Computed values

- Ta-V-Sn compound TaVSn2 (I4mm, No. 107), at 2 GPa: r²SCAN+rVV10+SOC cell volume per atom 20 Å3/atom
- hafnium vanadium nitride Hf2V2N3 (Imm2, No. 44): DFT-PBEsol lowest Γ-point phonon frequency excluding acoustic modes (imaginary reported as negative) 129.0 1/cm, total EPC strength λ 0.719, conduction-electron mean free path at 300 K 2.128 nm
- Nb-Pb compound Nb5Pb3 (Cmmm, No. 65): DFT (LDA) calculated energy gap 0.0 eV
- mercury zinc cadmium selenide HgZnCdSe3 (Cc, No. 9): DFT-PBEsol (remark: without LO-TO splitting) ω_max(Γ) 211 1/cm
- LaMo2Si2C (P4/mmm), +2.4% uniaxial strain along [110], other dimensions held: DFT-r2SCAN mean distance to the closest neighbouring atom 2.359 Å, shortest center-to-vertex distance in the La coordination polyhedron 2.740 Å, longest La bond length in the first coordination shell 2.740 Å
- Sn2S3Te (P-3m1, No. 164), +1% biaxial strain in the (0001) plane: r²SCAN+rVV10+SOC energy relative to the unstrained structure 2.067 meV/atom, average of the two in-plane principal stresses (tension taken as positive) 1.274 GPa
- beryllium zinc selenide Be3ZnSe4 (P-43m, No. 215), +0.5% biaxial strain in the (110) plane: GFN1-xTB (tight binding) cell volume per atom 19 Å3/atom
- Y-Ir compound YIr (P63/mmc, No. 194): r²SCAN+D3(BJ) cell volume per atom 22 Å3/atom; vs experiment: YIr (Pm-3m): volume 19.65 Å³/atom (diffraction)
- CdCoOS (P4/nmm): MACE-MPA-0 (machine-learned potential) (remark: doubtful: it relaxed to a cell whose proportions differ from the given one's by over 8%; without LO-TO splitting) ω_max(Γ) 363 1/cm
- Ti-Ni-Au compound Ti2NiAu (P4mm, No. 99), +1.2% biaxial strain in the (100) plane: DFT-r2SCAN c-axis length 6.097 Å, ρ_calc 9.576 g cm⁻³, mean distance to the closest neighbouring atom 2.627 Å, shortest center-to-vertex distance in the Ti coordination polyhedron 2.527 Å, longest Ti bond length in the first coordination shell 3.303 Å, strain perpendicular to the (100) plane -1.446 %
- rubidium sodium mercury arsenide Rb2Na2HgAs2 (R-3m, No. 166), on the lattice of K2Na2HgAs2: DFT-HSE06 mean distance to the closest neighbouring atom 2.913 Å, average Rb-site bond length (10 nearest neighbors) 3.582 Å
- WSTe (R3m): HSE06+D3(BJ) calculated energy gap 1.1 eV
- GaAl2P2As (P3m1, No. 156): DFT-r2SCAN cell volume per atom 21 Å3/atom
- AgCoP (F-43m): DFT-r2SCAN formation energy 0.2 eV atom⁻¹
- In7As2Sb5 (R3m, No. 160): HISS+SOC cell volume per atom 32 Å3/atom
- CsCl-type VRu, +3% uniaxial strain along [111]: PET-OMAD-S (machine-learned potential) energy relative to the unstrained structure 8.869 meV/atom, uniaxial stress (+ tensile, − compressive) 7.140 GPa
- IrSbP (P21/c): DFT-PBEsol cell volume per atom 18 Å3/atom
- Y-Ag-Zn compound YAg2Zn2 (I4/mmm, No. 139): DFT-r2SCAN cell volume per atom 19 Å3/atom
- Co-Al compound Co2Al3 (I4/mmm, No. 139): DFT-HSE06 C13 108.9 GPa, C33 197.5 GPa, C44 117.2 GPa, max. atomic spin moment ms 0.995 Bohr magnetons, Hill-averaged Poisson ratio 0.252, polycrystalline longitudinal sound velocity 7.034 km/s
- CsK3Au2As2 (Pm): DFT-PBEsol bulk modulus 21 GPa
- antiperovskite Sr3SnO (Pm-3m, No. 221): DFT-r2SCAN ρ_calc 4.844 g cm⁻³, mean distance to the closest neighbouring atom 2.786 Å, a-axis lattice constant 5.146 Å, average Sr-site bond length (2 nearest neighbors) 2.573 Å; vs experiment: density 4.78 g/cm³ (perovskite type), a = 5.137 Å (300 K, synchrotron powder XRD)
- Mg-Ni-Ga compound Mg2NiGa3 (Pmm2, No. 25): rMS-RPBEl density of states N(E) averaged over approximately EF ± 0.2 eV 0.338 states/eV per atom
- Ta2SiB (P63/mmc, No. 194): N12 density of states N(E) averaged over approximately EF ± 0.2 eV 0.428 states/eV per atom
- magnesium vanadium fluoride MgV2F6 (C2/m, No. 12): r²SCAN+D3(BJ) (remark: not the ground state) average F-site bond length (3 nearest neighbors) 2.060 Å